DFT results

| Formula | Symmetry | Method | Result | measured |
|---|---|---|---|---|
| cubic lanthanum sulfide (La2S3) | Ia-3 | r2SCAN+rVV10 | elastic constant C11 82.6 GPa; elastic constant C12 49.7 GPa; elastic constant C44 21.0 GPa | - |
| GeAs2O7 | P-1 | DFT-r2SCAN | elastic constant C45 -13.1 GPa; elastic constant C46 -6.9 GPa; elastic constant C56 7.3 GPa | - |
| monoclinic Na2BeB2O5 | C2/c | DFT-r2SCAN | elastic constant C46 -20.5 GPa | - |
| rhombohedral Ba2CaMg16 | R3m | DFT-r2SCAN | elastic constant C11 58.8 GPa; elastic constant C12 17.8 GPa; elastic constant C13 15.9 GPa; elastic constant C33 61.5 GPa; elastic constant C44 17.6 GPa; elastic constant C14 -2.3 GPa | - |
| A15 trichromium silicide | - | DFT-r2SCAN | elastic constant C11 384 GPa; elastic constant C12 28.0 GPa; elastic constant C44 149 GPa | C11 415.5 GPa (single crystal, ultrasonic wave speeds), C12 98.7 GPa, C44 128.7 GPa (single crystal, ultrasonic wave speeds) |
| monoclinic Cu2Au8Al | C2/m | DFT-r2SCAN | elastic constant C44 29.4 GPa; elastic constant C55 13.1 GPa; elastic constant C66 40.2 GPa; elastic constant C15 -8.7 GPa; elastic constant C25 10.1 GPa; elastic constant C35 1.1 GPa | - |
| monoclinic ordered InGa0.5Al0.5S3 | C2/c | DFT-r2SCAN | elastic constant C46 8.1 GPa | - |
| C8H7FO3 | C2 | r2SCAN+rVV10 | elastic constant C11 18.7 GPa; elastic constant C12 8.9 GPa; elastic constant C13 15.0 GPa; elastic constant C22 53.4 GPa; elastic constant C23 3.0 GPa; elastic constant C33 38.2 GPa | - |
| cubic Er3AlC | Pm-3m | DFT-r2SCAN | elastic constant C11 202 GPa; elastic constant C12 33.9 GPa; elastic constant C44 69.8 GPa | - |
| triclinic Cu2PdO4 | P-1 | DFT-r2SCAN | elastic constant C24 7.3 GPa; elastic constant C25 5.5 GPa; elastic constant C26 -31.7 GPa; elastic constant C34 -1.7 GPa; elastic constant C35 26.2 GPa; elastic constant C36 3.8 GPa | - |
| monoclinic Ba3Ga2Sb4 | C2/m | r2SCAN+rVV10 | elastic constant C44 14.0 GPa; elastic constant C55 21.2 GPa; elastic constant C66 20.1 GPa; elastic constant C15 2.5 GPa; elastic constant C25 0.3 GPa; elastic constant C35 4.2 GPa | - |
| MgTiCo2 | P4/mmm | DFT-r2SCAN | elastic constant C11 217 GPa; elastic constant C12 70.8 GPa; elastic constant C13 49.4 GPa; elastic constant C33 187 GPa; elastic constant C44 68.2 GPa; elastic constant C66 98.5 GPa | - |